Simulation summary

GGA-PBEsol run on Ge5Sn (I-4m2) finished: lowest optical phonon at the zone centre (negative if imaginary) = 54.82 cm⁻¹, mean lattice thermal conductivity at 300 K = 22.49 W/(m K), lattice thermal conductivity across the c axis at 300 K = 24.29 W/(m K), lattice thermal conductivity along the c axis at 300 K = 18.88 W/(m K), mean lattice thermal conductivity at 300 K with a single isotope of each element = 24.31 W/(m K)
r2SCAN meta-GGA run on HfTa2Ge2Si4 (C222) finished: density of states within about 0.2 eV of the Fermi level = 0.198 states/eV per atom
GGA-PBEsol run on Li3LuAs2 (C2/m) finished: volume = 16 Å³ per atom
HSEsol run on GaAl3N4 (P3m1), at 15 GPa finished: calculated band gap = 5.2 eV; vs expt.: GaAl3N4 (alloy, P63mc): band gap = 5.2 eV (film, doped, 295 K, photoluminescence)
vdW-DF3-opt1 run on LaIr2Al3 (P6/mmm) finished: volume = 18 Å³ per atom
GGA-PBEsol run on Sr2CaIn3Bi6 (C2/m), +3% shear deformation between [001] and [010] finished: lowest optical phonon at the zone centre (negative if imaginary) = 28.69 cm⁻¹
GGA-PBEsol run on CsRbLi2Zn2O4 (C222), +2% [001] uniaxial strain, lateral dimensions fixed finished: lowest optical phonon at the zone centre (negative if imaginary) = 39.41 cm⁻¹, mean electronic relative permittivity = 3.779, long-wavelength refractive index (mean over directions) = 1.944
r2SCAN meta-GGA run on CoNi5 (P-6m2) finished: calculated band gap = 0.0 eV
r2SCAN meta-GGA run on NaGaSe2 (I-42d) finished: volume = 26 Å³ per atom
r2SCAN meta-GGA run on ZnCd5S4Se2 (Cm) finished: mean distance from the Zn site to its 4 nearest neighbours = 2.443 Å
HSE06 hybrid DFT run on Mg2CdZn2Se5 (R3m), (0001) biaxial strain, ε = +1.5% finished: calculated band gap = 2.2 eV
MACE-MPA-0 (machine-learned potential) run on ordered In1.5Al0.5O3 (P-6m2), [11-20] axis strained uniaxially by -0.8% finished: energy relative to the unstrained cell = 0.363 meV/atom, uniaxial stress, positive in tension = -1.151 GPa